DFT results

Formula; Space group; System; Functional; Volume per atom [Å³/atom]; measured
Co₄Al₄SiGe₃; I4mm; -; r2SCAN meta-GGA; 14; -
Hf3PbC; Cmcm; -; r2SCAN+rVV10; 19; -
ZnZrO₃; R3c; -; r2SCAN meta-GGA; 12; -
TaRuN; P4/nmm; -; r2SCAN meta-GGA; 12; -
Ac4SeS3Te2; Cm; -; HSE06 hybrid DFT; 34; -
TiNbO₄; I4̄m2; +1% uniaxial strain along [001]; DFT (PBEsol); 12; -
SrCa₅Ge₂O₂; I4/mmm; -; r2SCAN meta-GGA; 22; -
InZn₂; I4/mmm; -; PET-OMat-S (machine-learned potential); 19; -
Pd₃S₂; R32; -; HISS; 17; -
CuRhS₂; R3̄m; -; optB88-vdW; 19; -
D019 WIr₃; -; -; BEEF-vdW; 15; volume 14.35 Å³/atom (diffraction)
Rh₂CuTi₃; Cmmm; -; r2SCAN+rVV10; 14; -
HgMg₃TeSe₃; Amm2; -; DFT (PBEsol); 28; -
ZrAgGa; C2/m; -; HSE06 hybrid DFT; 19; -
Zr₂Co₂Ag; C2/m; -; r2SCAN meta-GGA; 17; -
CuZr₂; C2/m; at 7.5 GPa; DFT (PBEsol); 18; CuZr2 (I4/mmm) at ambient pressure: volume 19.33 Å³/atom (diffraction)
InAlN₂; P3m1; at 6 GPa; PBEsol+D3; 12; -
Au₂Cu; I4/mcm; -; DFT-LDA; 15; -
NbRu₃B; Pm3̄m; -; DFT (PBEsol); 13; -
Ba₂YLuO₅; P1; -; HSE06 hybrid DFT; 18; -
La₂Sc₃P₄As; Imm2; -; r2SCAN meta-GGA; 23; -
VWCN; Pmn2₁; -; r2SCAN meta-GGA; 10; -
Ta₃Ga₃B; Imm2; -; r2SCAN meta-GGA; 15; -
NbNi6Sn; P4/mmm; -; r2SCAN meta-GGA; 12; -
ZrSn₂S₃Se₃; P3m1; -; PET-MAD-S 1.6+D3(BJ) (machine-learned potential); 24; -
Ge₅C₃; R3m; -; PET-OMAD-S (machine-learned potential); 15; -
Ba₃Bi₂; R3̄; -; DFT (PBEsol); 45; -
V₁₀CrMo; C2/m; -; r2SCAN meta-GGA; 13; -
Ti₄Ru; I4/m; -; SOGGA; 15; -
WAl₂; Cmcm; at 6 GPa; optB86b-vdW; 15; -
BaAgZn2Ga; Imm2; -; PET-OMAD-S (machine-learned potential); 22; -
Cd₃Mg₂SeTe₄; I4̄m2; at 4 GPa; PET-OMAD-S (machine-learned potential); 30; -